Calculated properties

With HSE03, we obtain for PbTe2Zn (I4/mcm, no. 140) (pressurized to 2 GPa) a calculated lowest direct bandgap of 0.296 eV.

With PBEsol, we obtain for InLiO (P4/mmm, no. 123) (remark: doubtful: the average over energy may be far from the value at the Fermi level itself, and can even change the other way) a N(E) within ~0.4 eV of E_F of 0.186 states/eV per atom.

Calculations on ClH2LiO (Cmcm, no. 63) (ε_biax = +1.5% in the (100) plane, all other strains zero) with HSE06 yield a calculated lowest direct bandgap of 6.697 eV.

Calculations on 2H-CuInO2 (P63/mmc) (-0.8% biaxial strain in the (11-20) plane) with PET-MAD-S 1.6+D3(BJ) (machine-learned potential) (remark: without LO-TO splitting) yield a maximum zone-center phonon frequency (no LO-TO splitting) of 738 cm^-1. Experimentally, unstrained CuInO2 (3-layer polytype, R-3m) has a highest zone-centre phonon of 678 cm⁻¹ (powder, Raman).